DFT results

intermetallic Pt$_2$CuAl [P4/mmm], -1.5% uniaxial strain parallel to [110] / GGA-PBE / volume 14.1 Å³ per atom
Sc2InAlO6 [R3] / MACE-MPA-0 (machine-learned potential) / volume 11.4 Å³ per atom
FeB-type titanium monosilicide / PET-MAD-S 1.6 (machine-learned potential) / volume 14.8 Å³ per atom
Cd2SSe [P3m1], P3m1 order with 50% unlike pairs / MACE-MPA-0 (machine-learned potential) / volume 28.2 Å³ per atom
Mg$_2$AsI [P3m1] / GGA-PBEsol / volume 26.4 Å³ per atom
ordered CsCl$_{0.5}$Br$_{0.5}$ [P4/mmm], +2.4% equibiaxial strain in (001) / PBE+D3(BJ) / volume 39.0 Å³ per atom
Sn$_2$SbVO$_6$ [Pmm2] / SevenNet-0 (machine-learned potential) (remark: doubtful: it relaxed to a cell whose proportions differ from the given one's by over 8%) / volume 16.6 Å³ per atom
ordered Sn$_{0.125}$Si$_{0.375}$Ge$_{0.5}$ [P$\bar{4}$3m] / GGA-PBE / volume 23.9 Å³ per atom
ordered Cd$_{0.5}$Hg$_{0.5}$S [R3m] / r²SCAN+D4 / volume 25.4 Å³ per atom
intermetallic MnFePt$_6$ [P4/mmm], +0.8% equibiaxial strain in (100) / PET-OMat-S (machine-learned potential) / volume 15.1 Å³ per atom
cobalt palladium silicide (CoPd$_2$Si$_6$) [Immm], external pressure of 2.5 GPa / SevenNet-0 (machine-learned potential) / volume 14.8 Å³ per atom
Cs$_2$AuAsCl$_6$ [Fm$\bar{3}$m] / GGA-PBE / volume 29.3 Å³ per atom
ordered HgSe$_{0.5}$Te$_{0.5}$ [R3m] / GGA-PBEsol / volume 31.8 Å³ per atom
silicon-XII, +0.5% equibiaxial strain in (0001) / spline MEAM (force field) (remark: doubtful: this method may have relaxed the cell to another structure than the given one) / volume 17.3 Å³ per atom [experiment: unstrained Si (Fd-3m): volume 20.02 Å³/atom (298 K, diffraction)]
chalcopyrite copper gallium telluride [I$\bar{4}$2d] / optB88-vdW / volume 28.9 Å³ per atom
In7PAs5Sb [R3m] / PET-OMAD-S (machine-learned potential) / volume 28.7 Å³ per atom